Calculated properties

Q: What does PBE give for KAuO2 (potassium aurate) [P21/c, monoclinic]?
A: The direction-averaged hole mass mh (harmonic mean) is 1.492 m_e, the G_VRH is 26.35 GPa, the VRH-averaged elastic modulus E is 69.22 GPa, the maximum phonon frequency at Γ (simulation cell) is 545.4 1/cm, the Poisson's ratio νH in the Hill approximation is 0.314 and the polycrystalline longitudinal elastic wave velocity vl is 3.788 km s⁻¹.

Task: estimate the PBE result for TiSiC2 [P3m1].
Answer: direction-averaged hole mass mh (harmonic mean) 1.685 m_e, G_VRH 77.60 GPa, VRH-averaged elastic modulus E 203.4 GPa, single-crystal elastic constant C11 327.9 GPa and single-crystal elastic constant C12 108.1 GPa

Q: What does LAK give for SnSi2Ge3 [Pmn21, orthorhombic]?
A: The calculated band-gap energy is 0.46 eV.

Task: estimate the PBEsol result for hexagonal Laves phase ZrOs2(10-10) surface (9.0 Å thick film).
Answer: calculated band-gap energy 0.00 eV
Experiment gives bulk ZrOs2 (P63/mmc) a band gap of 0 eV (a metal, no gap).

Task: estimate the PBE result for a (010) film of TiSi2 (titanium disilicide) (ca. 8 Å thick, outermost silicon exchanged for germanium).
Answer: work function Φ 4.49 eV

Task: estimate the r²SCAN+D3(BJ)-ATM result for orthorhombic perovskite strontium hafnate(100) surface [Pnma, orthorhombic] (5.8 Å thick film).
Answer: surface energy 1.44 J m-2

Task: estimate the PET-MAD-S 1.6 (machine-learned potential) result for WC-type tungsten mononitride(11-20) surface (7.2 Å thick film).
Answer: surface energy 1.97 J m-2

Task: estimate the PBEsol result for YGa2(11-20) surface [P6/mmm, hexagonal] (8.5 Å thick film) (remark: doubtful: it includes the strain energy of another functional's geometry).
Answer: surface energy 1.43 J m-2

Q: What does r2SCAN give for a neutral vacant tellurium site (site 3 of 3) in ordered CdS0.125Se0.125Te0.75 [Pmm2, orthorhombic] (supercell size: 32 atoms, reference: pure elements) (remark: doubtful: it includes the strain energy of another functional's geometry)?
A: The energy of formation is 2.80 eV.

Q: What does r2SCAN give for TaVO5(100) surface [Pmn21, orthorhombic] (7.5 Å thick film)?
A: The EA is 4.83 eV.

Task: estimate the PBEsol result for TiAlN2(11-20) surface [P3m1, trigonal] (9.5 Å thick film).
Answer: average DOS within approximately ±0.2 eV of the Fermi level 0.410 states/eV per atom

Q: What does PET-MAD-S 1.6 (machine-learned potential) give for phosphorus replacing carbon in Ga2CO [P3m1, trigonal] (1 in every 9 substituted)?
A: The substitution energy E_sub is -1.65 eV.

Task: estimate the PBE result for Y4As3F3 [P2/m, monoclinic].
Answer: calculated energy gap between occupied and unoccupied states 0.124 eV

Task: estimate the PBE0@PBE result for ordered In0.8Al0.2P0.8Sb0.2(100) surface [I-4, tetragonal] (18.7 Å thick film).
Answer: IP 5.25 eV

Q: What does HSE06@PBE give for gallium replacing aluminum in In5AlP5As [P3m1, trigonal] (1 in every 4 substituted)?
A: The calculated largest energy gap near the Fermi level is 1.147 eV and the calculated energy gap between occupied and unoccupied states is 1.147 eV.

Task: estimate the r2SCAN result for the (11-20) surface of HfZrN2 [P-6m2] (9.5 Å film) (remark: doubtful: it includes the strain energy of another functional's geometry).
Answer: surface energy 2.62 J m-2

Task: estimate the PBEsol result for ScBr2Cl [Pm].
Answer: volume 31.1 Å³/atom

Task: estimate the revPBE result for MgIn2Sn [Cmmm, orthorhombic] (remark: doubtful: it includes the strain energy of another functional's geometry).
Answer: mixing enthalpy with respect to Cmmm In3Sn and Cmmm Mg3Sn -10.70 meV per atom

Q: What does rev-vdW-DF2 give for a sheet of W2MoS6 [Cm] (1 layer)?
A: The EA is 4.34 eV.

Task: estimate the PBE result for Mg5ZnO6 [C2/m, monoclinic].
Answer: average distance between Mg and its 6 nearest neighbours 2.128 Å

Q: What does PBEsol give for a (110) film of AlP (aluminium phosphide) (slab thickness of about 10 Å)?
A: The EA is 4.81 eV.

Task: estimate the PBEsol result for magnesium replacing aluminum (6-fold site) in Al4GeO8 [C2/m, monoclinic] (1 in every 8 substituted).
Answer: calculated largest energy gap near the Fermi level 3.760 eV and calculated energy gap between occupied and unoccupied states 0.000 eV

Task: estimate the MS2 result for PbGeSSe(110) surface [Pmn21, orthorhombic] (7.6 Å thick film) (remark: doubtful: it includes the strain energy of another functional's geometry).
Answer: surface energy 0.31 J m-2

Task: estimate the PET-OMAD-S (machine-learned potential) result for boron replacing carbon in Si7C [P-1, triclinic] (1 in every 4 substituted).
Answer: substitution energy E_sub -0.80 eV